Simulation summary

* La2Au in Pnma: r2SCAN bulk modulus K 45 GPa
* CsNbN2 in Fd-3m: r2SCAN bulk modulus K 104 GPa
* CsAsOF4 in P21/c: HSE06 calculated smallest direct gap 6.47 eV, calculated band gap with SOC 6.47 eV
* SmFe2Ge2 in I4/mmm: r2SCAN+DMFT at 600 K with a fixed double counting (remark: 4f levels left out) visible light transmittance of a 10 nm metal film (DMFT) 29 %, Eg from paramagnetic DMFT optics 0.0 eV, DMFT optical spectral weight below 0.5 eV relative to band theory 71 %, absorption coefficient at a wavelength of 5000 nm from dynamical mean-field theory 22.2 per μm, 5000 nm optical reflectivity within DMFT 79 %, share of incident solar energy absorbed by a flat surface in DMFT 48.6 % [experiment: band gap = 0 eV (metallic, no gap)]